DFT results

CsLaSiS$_{4}$ [P2$_{1}$2$_{1}$2$_{1}$, #19]
functional: HSEsol
calculated band gap: 3.8 eV

Pd$_{4}$SbTe$_{7}$ [R3, #146]
functional: vdW-DF-cx
calculated band gap: 0.0 eV

Sc-Ir-Sn compound Sc$_{2}$Ir$_{3}$Sn$_{3}$ [P6$_{3}$/mcm, #193]
functional: PBE
calculated band gap: 0.0 eV

RhTe$_{4}$ (rhodium telluride) [P2$_{1}$/c, #14]
functional: r²SCAN+rVV10
calculated band gap: 0.0 eV

CsKCu$_{4}$P$_{2}$ (cesium potassium copper phosphide) [R3m, #160]
functional: HSE06
calculated band gap: 2.3 eV

BaCd$_{2}$P$_{2}$ (barium cadmium phosphide) [I4/mmm, #139]
functional: HSEsol
calculated band gap: 0.5 eV
measured: BaCd2P2 (P-3m1): band gap = 1.46 eV (powder, photoluminescence)

Rh-Zn-Al compound Rh$_{2}$ZnAl [P4/mmm, #123]
functional: r²SCAN
calculated band gap: 0.0 eV

TlYS2 [R-3m]
functional: HSE06
calculated band gap: 2.0 eV